First-principles data

## AlCrP<sub>2</sub>S<sub>6</sub>, 2D sheet
GGA-PBEsol results
theoretical band gap: 0.00 eV

## GaIn<sub>3</sub>O<sub>6</sub> (space group Cm)
HSE06@PBE results
theoretical band gap: 2.30 eV

## barium zinc oxysulfide (space group Cmcm)
r²SCAN results
theoretical band gap: 2.69 eV
lab value: optical gap = 3.9 eV (give or take 0.3, at an unstated temperature, by diffuse-reflectance spectroscopy)

## CdMg<sub>3</sub>O<sub>4</sub> (space group P3m1), under +5.4% shear between [0001] and [11-20]
DFT-LDA results
theoretical band gap: 1.11 eV